With HSE06, we obtain for triclinic C₁₇H₁₆N₂ in P1̄, #2 a calculated minimum direct energy gap of 3.65 eV and a bandgap calculated with spin–orbit coupling (SOC) of 3.58 eV.
Calculations on monoclinic La₂MnVO₆ in P2₁/c, #14 with HSE06 yield a calculated minimum direct energy gap of 1.71 eV.
Calculations on monoclinic Cs₂Sr₂PuO₆ in C2/m, #12 with HSE06 yield a calculated minimum direct energy gap of 2.71 eV.
With HSE06, we obtain for trigonal CsLiOsCl₆ in P312, #149 a calculated minimum direct energy gap of 1.60 eV.
With HSE06, we obtain for orthorhombic Ba₂AgO₃ in Immm, #71 a calculated minimum direct energy gap of 1.31 eV.
Calculations on monoclinic TlScI₄ in C2/m, #12 with HSE06 yield a calculated minimum direct energy gap of 2.10 eV, a bandgap calculated with spin–orbit coupling (SOC) of 1.77 eV and a calculated smallest direct gap including spin–orbit coupling (SOC) of 1.93 eV.
With HSE06, we obtain for cubic Ra₂ZnPoO₆ in Fm3̄m, #225 a calculated minimum direct energy gap of 0.59 eV, a bandgap calculated with spin–orbit coupling (SOC) of 0.60 eV and a calculated smallest direct gap including spin–orbit coupling (SOC) of 0.60 eV.
With HSE06, we obtain for CaFeGe2O6 in C2/c a calculated minimum direct energy gap of 1.98 eV.
With HSE06, we obtain for monoclinic EuSnF₇ in P2₁, #4 a calculated minimum direct energy gap of 5.04 eV.
With HSE06, we obtain for monoclinic KFeTaS₃ in P2₁/m, #11 a calculated minimum direct energy gap of 0.90 eV.
With r2SCAN+rVV10, we obtain for rhombohedral C₂PCl₉ in R3̄m, #166 a calculated minimum direct energy gap of 3.96 eV.
With HSE06, we obtain for orthorhombic SrNiF₄ in Cmc2₁, #36 a calculated minimum direct energy gap of 6.42 eV.
Calculations on trigonal Cs₂Zr(PO₄)₂ in P3̄m1, #164 with HSE06 yield a calculated minimum direct energy gap of 6.00 eV and a bandgap calculated with spin–orbit coupling (SOC) of 5.98 eV.
With HSE06, we obtain for InIr2O6 in P21/m a calculated minimum direct energy gap of 0.63 eV.
Calculations on VSb2Se4 in C2/m with r2SCAN+rVV10 yield a calculated minimum direct energy gap of 0.43 eV and a bandgap calculated with spin–orbit coupling (SOC) of 0.35 eV.
Calculations on tetragonal Ca₂CuO₂Br₂ in I4/mmm, #139 with r2SCAN+U+rVV10 yield a calculated minimum direct energy gap of 1.98 eV.
Calculations on C3H8N4O2S in P21/c with HSE06 yield a calculated minimum direct energy gap of 4.36 eV and a bandgap calculated with spin–orbit coupling (SOC) of 4.36 eV.
With HSE06, we obtain for monoclinic K₃TlCe₂S₆ in C2/m, #12 a calculated minimum direct energy gap of 1.32 eV, a bandgap calculated with spin–orbit coupling (SOC) of 1.07 eV and a calculated smallest direct gap including spin–orbit coupling (SOC) of 1.17 eV.
Calculations on CaLu2S4 in Pnma with HSE06 yield a calculated minimum direct energy gap of 2.43 eV and a bandgap calculated with spin–orbit coupling (SOC) of 2.42 eV.
Calculations on orthorhombic CsEuZnSe₃ in Cmcm, #63 with HSE06 yield a calculated minimum direct energy gap of 0.78 eV.
With HSE06, we obtain for monoclinic Na₃MnTi₂Te₆ in C2/m, #12 a calculated minimum direct energy gap of 0.68 eV.
Calculations on monoclinic Nd₂Br₅ in P2₁/m, #11 with HSE06 (remark: 4f levels left out) yield a calculated minimum direct energy gap of 1.05 eV.
Calculations on monoclinic Tl₃U₂TiSe₆ in C2/m, #12 with HSE06 yield a calculated minimum direct energy gap of 0.48 eV.
With r2SCAN+rVV10, we obtain for tetragonal K₂BaSbF in P4/mmm, #123 a calculated minimum direct energy gap of 0.92 eV and a bandgap calculated with spin–orbit coupling (SOC) of 0.72 eV.
Calculations on monoclinic NiAl₂TeO₆ in C2/c, #15 with HSE06 yield a calculated minimum direct energy gap of 3.96 eV and a bandgap calculated with spin–orbit coupling (SOC) of 3.88 eV.
Calculations on monoclinic Mn₃Cr₃O₈ in C2/m, #12 with HSE06 yield a calculated minimum direct energy gap of 2.72 eV.
With HSE06, we obtain for rhombohedral CuZnP in R3m, #160 a calculated minimum direct energy gap of 0.83 eV, a bandgap calculated with spin–orbit coupling (SOC) of 0.15 eV and a calculated smallest direct gap including spin–orbit coupling (SOC) of 0.82 eV.
Calculations on monoclinic Cd₂Ge₃O₈ in C2/m, #12 with HSE06 yield a calculated minimum direct energy gap of 3.68 eV and a bandgap calculated with spin–orbit coupling (SOC) of 3.60 eV.
With HSE06, we obtain for orthorhombic Eu₂ZnP₂ in Cmc2₁, #36 a calculated minimum direct energy gap of 0.46 eV.
With HSE06, we obtain for monoclinic Mn₂VSe₃ in P2₁/m, #11 a calculated minimum direct energy gap of 1.26 eV.
With HSE06, we obtain for orthorhombic trilithium tantalate in Pmn2₁, #31 a calculated minimum direct energy gap of 7.25 eV, a bandgap calculated with spin–orbit coupling (SOC) of 7.01 eV and a calculated smallest direct gap including spin–orbit coupling (SOC) of 7.25 eV. Measurements on Li3TaO4 (alloy, Fm-3m) find a smallest direct gap of 4.95 eV (diffuse reflectance) and a band gap of 4.65 eV.
With HSE06, we obtain for monoclinic YRuO₄ in P2₁/c, #14 a calculated minimum direct energy gap of 1.89 eV.